r²SCAN predicts that SD-Li2PO2N has an average surface energy of the equilibrium crystal shape of 1.02 J m⁻², a Wulff area ratio A_{hkl}/A_total for the dominant form of 49 %, an ECS flatness of 2.04, a crystal elongation from the Wulff construction of 1.49, an equilibrium morphology sphericity of 0.79 and an E_form (5 nm NP) of -1.962 eV/atom.
r2SCAN+rVV10 predicts that the (001) surface of SiO2 (C2/m) (remark: may be polar) has a specific surface energy of 1.7 J m⁻². Experiment gives SiO2 (amorphous) a mean surface energy of 0.27 J/m² (surface enthalpy).
r²SCAN predicts that LuAcAg2 (Fm-3m) has a formation enthalpy of -0.2 eV/atom.
HSE (33% exact exchange) defect energies in mass action predicts that CuBr, doped with 10^19.4 cm⁻³ Li, grown at 212 °C with anion share 1 and 10^−3 bar of hydrogen, annealed at 200 °C (remark: hydrogen from H2 or its compound with the anion, whichever gives it the lower chemical potential; a lower limit) has a log₁₀ of the solubility C_sol in cm⁻³ of 21.50.
PET-OMat, on slabs that it relaxed and DFT didn't gives lithium hexafluoroantimonate (R-3) a Wulff-averaged surface energy from slabs optimized solely with a machine-learned force field of 0.12 J m⁻², a fraction of the equilibrium crystal shape covered by its dominant {hkl} family, from slabs relaxed only with a machine-learning potential of 100 %, a Wulff shape flatness (slabs relaxed with an MLIP only) of 1, a Wulff shape elongation (slabs relaxed with an MLIP only) of 1.09 and a Wulff particle sphericity Ψ (slabs relaxed by MLFF only) of 0.80.
r²SCAN predicts that tetragonal YOCl (P4/nmm) has a formation enthalpy of -3.4 eV/atom. As measured, it has a formation enthalpy of -1005 kJ/mol (powder, 298 K, solution calorimetry in 4 N HCl).
r2SCAN+rVV10 predicts that MgMo4B4 (Pmmn) has a formation enthalpy of -0.4 eV/atom.
Golden-rule ionisation rates on PBE orbitals with energies corrected to HSE06 predicts that a 20-micron zincblende GaInN2 film with a doping level of 2 x 10^15 cm^-3 has an ionization threshold energy of holes of 2.53 eV.